* Cs2Au2Bi (P-3m1): HSE06 hybrid DFT calculated least direct gap 1.87 eV
* Cu4B12S7 (F4132): r2SCANh formation energy -0.23 eV/atom
* FeBaKH7 (P-421m), without spin polarization: r2SCAN meta-GGA volume 13.5 Å³/atom
* K4RbCl5 (I4/m): r2SCAN+rVV10 formation energy -2.24 eV/atom
* Cr5Li13O18 (C2): r2SCAN+U+rVV10 formation energy -2.14 eV/atom
* TiW5C6 (R-3m): r2SCAN meta-GGA shear modulus 274 GPa, Young's modulus 663 GPa
* Cs2HfBr6 (cesium hafnium bromide) (P-3m1): r2SCAN+rVV10 volume 34.3 Å³/atom
* NiFe4P (P3m1): r2SCAN meta-GGA formation energy -0.13 eV/atom
* monoclinic arsenic telluride: HSE06 hybrid DFT calculated least direct gap 0.93 eV; vs experiment: band gap = 1.0 eV (298 K)
* TaEuBa2O6 (Fm-3m): r2SCAN meta-GGA volume 15.6 Å³/atom
* Ti3SnH (Pm-3m): r2SCAN meta-GGA (remark: the magnetic order is undecided) net magnetic moment 0.00 μB/atom
* NaGaGe (P63/mmc): r2SCAN meta-GGA bulk modulus 37 GPa
* NdB6 (neodymium hexaboride) (Pm-3m): DFT (PBE) formation energy -0.47 eV/atom; vs experiment: formation enthalpy = -327 kJ/mol (at 298 K)
* ZrLuB8 (Cmmm), without spin polarization: r2SCAN meta-GGA volume 9.5 Å³/atom
* Be2CaP2 (P-3m1): r2SCAN meta-GGA density 2.49 g/cm³, energy above competing phases -120 meV/atom, cohesive energy 4.15 eV/atom
* In4PtLa (Cmcm): r2SCAN meta-GGA volume 24.1 Å³/atom
* CaBe2GeSi (P4/nmm): DFT (PBE) bulk modulus 78 GPa
* Li2CdAl2Te5 (P1): HSEsol calculated least direct gap 2.84 eV, density 4.52 g/cm³, energy above competing phases 14 meV/atom
* BaMg2As2 (I4/mmm): r2SCAN+rVV10 net magnetic moment 0.00 μB/atom
* FeCa2O4 (C2/m): r2SCAN+U density 3.39 g/cm³, energy above competing phases 52 meV/atom
* VIBr2 (P-1): r2SCAN+U (remark: the magnetic order is undecided) net magnetic moment 0.50 μB/atom
* A15 tungsten: r2SCAN meta-GGA formation energy 0.11 eV/atom
* Ag2Rb6OS (Fm-3m): r2SCAN meta-GGA net magnetic moment 0.00 μB/atom
* CsFeO2 (P212121): r2SCAN+U lowest optical vibration at Γ 36 cm⁻¹, highest vibration at Γ, without the longitudinal shift 788 cm⁻¹
* elpasolite Rb2KGaF6 (Fm-3m): HSE06 hybrid DFT calculated least direct gap 8.29 eV, density 3.74 g/cm³, energy above competing phases -24 meV/atom
* Cr2KF6 (P212121): r2SCAN+U density 2.90 g/cm³, energy above competing phases 56 meV/atom
* PdRb3H3 (P4/mmm): DFT (PBE) volume 26.0 Å³/atom
* MnSO4 (manganese sulfate) (Cc): DFT (PBE) net magnetic moment 0.00 μB/atom
* ThCs2Br6 (Fm-3m), compare: mixture: DFT (PBEsol) volume in PBEsol 38.32 Å³ per atom, formation energy in PBEsol -1.823 eV per atom
* BiBa2At (Fd-3m): HSE06 hybrid DFT calculated least direct gap 1.35 eV
* VRuLi2O6 (R3): r2SCAN+rVV10 formation energy -1.99 eV/atom
* CsV2O5 (P21/m): r2SCAN meta-GGA volume 17.6 Å³/atom; vs experiment: CsV2O5 (P21/c): volume = 16.89 Å³/atom (diffraction)